r2SCAN meta-GGA predicts that CuAu3Sn4Sb4 (P-43m) has a ΔHf of 0.06 eV atom⁻¹.

optB88-vdW predicts that ordered Ga0.25Al0.75P0.25As0.75 (P3m1) (remark: doubtful: it includes the strain energy of another functional's geometry) has a ΔHf of -0.54 eV atom⁻¹.

AM05 predicts that InGaBP3 (Cm) (remark: doubtful: it includes the strain energy of another functional's geometry) has a ΔHf of -0.17 eV atom⁻¹.

r2SCAN+D3(BJ)-ATM predicts that ordered KNa0.5Rb0.5AgBi (Pm) has a ΔHf of -0.38 eV atom⁻¹.

DFT (PBEsol) gives Ti2PdFeZn2In2 (P-4m2) a ΔHf of -0.23 eV atom⁻¹.

HSE06 hybrid DFT predicts that Sr2Mg2Ag4AlIn3 (Cm) has a ΔHf of -0.28 eV atom⁻¹.

MACE-MPA-0 (machine-learned potential) predicts that Ga3Al2P4Sb (R3m) has a ΔHf of -0.41 eV atom⁻¹.

r2SCAN+D3(BJ) gives NaScH4 (Cmcm) a ΔHf of -0.27 eV atom⁻¹.

PBEsol+D3(BJ) predicts that ordered PSeBr0.75Cl0.25 (Cm) (remark: doubtful: it includes the strain energy of another functional's geometry) has a ΔHf of -0.22 eV atom⁻¹.

HSE06 hybrid DFT predicts that SrMgZn2Ga2 (P-3m1) has a ΔHf of -0.30 eV atom⁻¹.

r2SCAN+rVV10 gives TiVCo2As2 (P-4m2) a ΔHf of -0.63 eV atom⁻¹.

WC predicts that K2TiH6 (P-62m) has a ΔHf of -0.38 eV atom⁻¹.

Experiment gives SrCO3 (Pnma) a formation enthalpy of -1220.1 kJ/mol, or -2.5291 eV/atom (298 K). revTPSS gives strontium carbonate (R3m) (remark: doubtful: it includes the strain energy of another functional's geometry) a ΔHf of -2.26 eV atom⁻¹.

HSE06 hybrid DFT predicts that GeIn2S2Te2 (R3m) (remark: doubtful: it includes the strain energy of another functional's geometry) has a ΔHf of -0.32 eV atom⁻¹.

DFT-LDA predicts that K4NiP2S8 (P-1) (remark: doubtful: it includes the strain energy of another functional's geometry) has a ΔHf of -0.91 eV atom⁻¹.

DFT (PBEsol) gives ordered SnBeS0.5Se1.5 (P3m1) a ΔHf of -0.47 eV atom⁻¹.

r2SCAN meta-GGA predicts that KGeSb (R3m) has a ΔHf of -0.34 eV atom⁻¹.

HSE06 hybrid DFT predicts that Ca2GeSe3 (P-3m1) has a ΔHf of -1.48 eV atom⁻¹.

WC predicts that Hf2ZrTi3Al6 (C2/m) (remark: doubtful: it includes the strain energy of another functional's geometry) has a ΔHf of -0.40 eV atom⁻¹.

DFT-LDA gives Zn2PN3 (Cmc21) a ΔHf of -0.93 eV atom⁻¹.

TM gives SrLa2YRu (P4/mmm) a ΔHf of -0.04 eV atom⁻¹.

r2SCAN meta-GGA predicts that WCo (P4/mmm) has a ΔHf of 0.18 eV atom⁻¹.

SOGGA11 gives V2AgCu (P4mm) a ΔHf of 0.19 eV atom⁻¹.

optB86b-vdW predicts that Cu2ZnGeSe2Te2 (Fmm2) (remark: doubtful: it includes the strain energy of another functional's geometry) has a ΔHf of -0.21 eV atom⁻¹.

PBEsol+D3(BJ) predicts that K4SiGeAs4 (I222) has a ΔHf of -0.42 eV atom⁻¹.

r2SCAN+D4 predicts that Cs2Cd2F4BrCl (I4mm) has a ΔHf of -2.32 eV atom⁻¹.

When GeTe (R3m) is measured, the formation enthalpy is -49.6 kJ/mol (at 298 K). HSE06 hybrid DFT gives rock-salt germanium telluride a ΔHf of -0.03 eV atom⁻¹.

HSE06 hybrid DFT gives TaNbRh2In (Cmcm) a ΔHf of -0.57 eV atom⁻¹.

SevenNet-l3i5 (machine-learned potential) gives Bi2In2S (R-3m) (remark: doubtful: it relaxed to a cell whose proportions differ from the given one's by over 8%) a ΔHf of 0.08 eV atom⁻¹.

DFT (PBEsol) predicts that ordered Sn2.5Si0.5N4 (Pm) has a ΔHf of 0.05 eV atom⁻¹.

DFT (PBEsol) gives Zr5Nb3 (P4/mmm) a ΔHf of 0.09 eV atom⁻¹.

PET-OMat-S (machine-learned potential) predicts that ordered Ta0.5Nb0.5As0.25P0.75 (Pmm2) has a ΔHf of -0.86 eV atom⁻¹.